ordered PdAl0.75In1.25 (P-43m) by TM => DOS near EF (about ±0.4 eV) 0.402 states/eV per atom, energy of mixing ΔE_mix (reference states: PdAl2 and PdIn2, both in space group Fm-3m) 55.86 meV atom⁻¹
CeNiGe3 (Fmm2) by HSE06 => DOS near EF (about ±0.4 eV) 0.212 states/eV per atom, near-EF spin polarization 3.14 %, maximum local spin moment 0.989 Bohr magnetons
Ca2AlSn3Ge4 (Cm) by PBEsol => DOS near EF (about ±0.4 eV) 0.228 states/eV per atom, max. Γ phonon freq. (computed cell) 241.8 1/cm
ZrNbN2 (P-6) by r²SCAN => DOS near EF (about ±0.4 eV) 0.409 states/eV per atom
ZnHf2In3 (P2/m) by r²SCAN+SOC => DOS near EF (about ±0.4 eV) 0.366 states/eV per atom
Nb8Ni3Ru (C2/m), -3% biaxial strain in the (001) plane by r²SCAN => DOS near EF (about ±0.4 eV) 0.949 states/eV per atom, energy difference ΔE with respect to the unstrained lattice 23.03 meV atom⁻¹, mean in-plane normal stress in the tension-positive convention -7.874 GPa
ZrIr2Fe (P4/mmm) by PBEsol => DOS near EF (about ±0.4 eV) 1.026 states/eV per atom, near-EF spin polarization -31.46 %, max. Γ phonon freq. (computed cell) 243.7 1/cm, maximum local spin moment 1.897 Bohr magnetons
HfTi4NbN6 (P4/mmm) by PBEsol => DOS near EF (about ±0.4 eV) 0.414 states/eV per atom, Hill shear modulus 186.7 GPa, polycrystalline Young's modulus (Hill) 462.4 GPa, C11 537.6 GPa, C12 250.0 GPa, C13 109.8 GPa
Co8Al3C (P422) by PBEsol+SOC => DOS near EF (about ±0.4 eV) 1.180 states/eV per atom, maximum local spin moment 1.081 Bohr magnetons, maximum absolute local orbital moment 0.051 Bohr magnetons
MnGa4 (Im-3m), -1% (001) biaxial strain by r²SCAN+rVV10 => DOS near EF (about ±0.4 eV) 0.241 states/eV per atom, maximum local spin moment 1.864 Bohr magnetons, energy difference ΔE with respect to the unstrained lattice 2.024 meV atom⁻¹, mean in-plane normal stress in the tension-positive convention -1.932 GPa [experiment: MnGa4 (Im-3m): ordered moment = 0.8 μB (for Mn, at 1.5 K, by neutron powder diffraction, on a polycrystal)]
Ta8CuRuRh2 (I4/mmm), on the lattice of Zr8CuRuRh2 by r²SCAN => DOS near EF (about ±0.4 eV) 1.058 states/eV per atom
RuWO4 (I4_1md) by LDA => DOS near EF (about ±0.4 eV) 0.215 states/eV per atom
Pt3Ga (Fmmm) by r²SCAN => DOS near EF (about ±0.4 eV) 0.832 states/eV per atom, max. Γ phonon freq. (computed cell) 188.6 1/cm
HfGeS (P4/nmm) by r²SCAN+SOC (remark: doubtful) => DOS near EF (about ±0.4 eV) 0.093 states/eV per atom
Y4RuNi (I422) by r²SCAN+rVV10 => DOS near EF (about ±0.4 eV) 1.044 states/eV per atom
Ca2EuLa3Zn3In3 (Imm2) by PBEsol => DOS near EF (about ±0.4 eV) 1.099 states/eV per atom, near-EF spin polarization 41.28 %, max. Γ phonon freq. (computed cell) 169.3 1/cm, maximum local spin moment 6.870 Bohr magnetons, energy of mixing ΔE_mix (reference states: CaLaZnIn and EuLaZnIn, both in space group F-43m) 3.398 meV atom⁻¹
Ni5Sn (Cmmm) by HISS (remark: doubtful: the cell isn't fully relaxed) => DOS near EF (about ±0.4 eV) 0.251 states/eV per atom, near-EF spin polarization -7.65 %, maximum local spin moment 0.970 Bohr magnetons
Ni2Pt2Al (C2/m) by LDA => DOS near EF (about ±0.4 eV) 1.061 states/eV per atom, energy of mixing ΔE_mix (reference states: Ni4Al and Pt4Al, both in space group I4/m) -70.70 meV atom⁻¹
TiNb2CoIr2Al6 (Cmmm) by HSE06 => DOS near EF (about ±0.4 eV) 0.281 states/eV per atom, energy of mixing ΔE_mix (reference states: Ti3CoIr2Al6 and Nb3CoIr2Al6, both in space group Cmmm) -15.91 meV atom⁻¹
MoPt3Zn2 (P4/mmm) by PBEsol => DOS near EF (about ±0.4 eV) 0.440 states/eV per atom
L10 CrPt by HSE06 => DOS near EF (about ±0.4 eV) 0.904 states/eV per atom, max. Γ phonon freq. (computed cell) 234.6 1/cm, maximum local spin moment 3.611 Bohr magnetons [experiment: CrPt (CuAu (L1_0) type, P4/mmm): ordered moment = 2.24 μB (for Cr, 298 K, neutron diffraction)]
V2MoTi (Immm) by HSE03 => DOS near EF (about ±0.4 eV) 1.391 states/eV per atom
perovskite Ti3AlC by SCAN => DOS near EF (about ±0.4 eV) 0.638 states/eV per atom
Sn2CGe (P3m1) by r²SCAN+SOC => DOS near EF (about ±0.4 eV) 0.160 states/eV per atom